DFT results

Task: estimate the HSE06 hybrid DFT result for AgNaIn2Te4 (space group I-42m) (at the lattice parameters of AgCuIn2Te4).
Answer: onset of strong absorption (10 per μm) 2.214 eV, reflectance at 589 nm 26.55 %, refractive index at 589 nm 3.077, extinction coefficient at 589 nm 0.366, refractive index at 193 nm 1.950 and extinction coefficient at 193 nm 2.058

Task: estimate the rVV10 result for Pb2NbTaO6 (space group P4/mmm) (P = 12 GPa).
Answer: density of states within about 0.2 eV of the Fermi level 0.408 states/eV per atom

Task: estimate the GGA-PBEsol result for Pt7Al (space group Fm-3m).
Answer: bulk modulus 270 GPa

Q: What does r2SCAN meta-GGA give for SrLaAgZn (space group Pm) (Pm order with 75% unlike pairs)?
A: The density of states within about 0.4 eV of the Fermi level is 0.816 states/eV per atom and the energy relative to the Amm2 order is -9.419 meV/atom.

Q: What does GGA-PBEsol give for RuCo2Pt5Ni2 (space group P2/m) (remark: without LO-TO splitting)?
A: The highest zone-center phonon is 249 cm-1.

Q: What does HSE06 hybrid DFT give for Mg2Fe3Ga (space group R-3m) (remark: doubtful: it includes the strain energy of another functional's geometry)?
A: The formation energy is 0.06 eV/atom.

Task: estimate the GGA-PBEsol result for MgHg2ZnSe4 (space group C2).
Answer: volume 26.4 Å³/atom

Q: What does MACE-MPA-0 (machine-learned potential) give for Cd2Zn3STe4 (space group R3m)?
A: The elastic constant C44 is 13.50 GPa, the Poisson's ratio (Hill average) is 0.341, the longitudinal speed of sound in a polycrystal is 3.397 km/s, the transverse speed of sound in a polycrystal is 1.667 km/s and the elastic Debye temperature is 178.2 K.

Q: What does GGA-PBEsol give for CaAl2Te4 (space group P-42m)?
A: The electron effective mass is 0.21 m_e.

Q: What does GGA-PBEsol give for La2Fe4AsPN2 (space group Amm2) (magnetic ordering: ferromagnetic)?
A: The volume is 13.5 Å³/atom.

Task: estimate the PET-MAD-S 1.6 (machine-learned potential) result for VB3 (space group R-3m) (ε_[1-100] = +1.6%, uniaxial).
Answer: volume 7.8 Å³/atom

Task: estimate the r2SCAN meta-GGA result for Nb8Sn3AuC4 (space group Imm2) (at 6 GPa).
Answer: lattice constant a 3.186 Å, lattice constant b 27.70 Å, lattice constant c 5.503 Å, density 9.193 g/cm³, mean distance to the nearest neighbour 2.358 Å and shortest distance from C to its first shell of neighbours 2.156 Å

Q: What does PET-OMat-S+D3(BJ) (machine-learned potential) give for RuBi4Br2 (space group I4/m) (+1% (110) biaxial strain) (remark: doubtful: the cells may differ in a second way, such as a distortion that only some of them made, so their differences needn't come from the stated change)?
A: The volume is 30.1 Å³/atom.

Task: estimate the Stillinger-Weber (force field) result for Zn3Se2Te (space group I-4m2) (ε_[100] = +1%, uniaxial).
Answer: volume 24.8 Å³/atom

Task: estimate the PET-OMAD-S+D3(BJ) (machine-learned potential) result for alpha-Zn3P2 (space group P42/nmc) (-3% biaxial strain in the (001) plane).
Answer: energy relative to the unstrained cell 11.19 meV/atom and mean in-plane stress, positive in tension -3.555 GPa

Q: What does GFN1-xTB (tight binding) give for In6P4SbAs (space group C222)?
A: The bulk modulus is 61 GPa.

Q: What does PET-OMAD-S (machine-learned potential) give for Pb2Sn2Se3Te (space group P4mm)?
A: The formation energy is -0.42 eV/atom.

Task: estimate the HSE06 hybrid DFT result for Cd3Hg2Se4Te (space group Imm2).
Answer: formation energy -0.55 eV/atom

When CaAgAs (P-62m) is measured, the Debye temperature is 278 K (single crystal, calorimetric, low-temperature Cp/T fit with T^3 and T^5 terms).
Task: estimate the GGA-PBEsol result for CaAgAs (space group P-6m2).
Answer: longitudinal speed of sound in a polycrystal 4.167 km/s, transverse speed of sound in a polycrystal 2.195 km/s and elastic Debye temperature 259.4 K

Task: estimate the PET-MAD-S 1.6 (machine-learned potential) result for lithium aluminum selenide (space group Fdd2).
Answer: volume 23.2 Å³/atom

Experimentally, C7H7NO3S (P-1) at ambient pressure has a volume of 10.10 Å³/atom (120 K, diffraction).
Q: What does r2SCAN+D3(BJ) give for C7H7NO3S (space group P-1) (P = 4 GPa)?
A: The volume is 8.3 Å³/atom.

Q: What does PBEsol+DMFT give for Mn3FeAl4 (space group P4/mmm) (-3% uniaxial strain along [001])?
A: The largest lasting moment of a d shell in the paramagnet is 2.117 μB and the largest instantaneous moment of a d shell is 2.655 μB.

Q: What does rigid-ion Morse (force field) give for Mg2TiO4 (space group Imma) (-0.8% biaxial strain in the (010) plane)?
A: The energy relative to the unstrained cell is 1.208 meV/atom and the mean in-plane stress, positive in tension is -2.230 GPa.

Task: estimate the DFT-LDA result for NpPt2Ge2 (space group I4/mmm) (remark: not the ground state).
Answer: density of states within about 0.2 eV of the Fermi level 2.344 states/eV per atom, spin polarisation near the Fermi level 62.30 % and largest spin moment on one atom 3.514 μB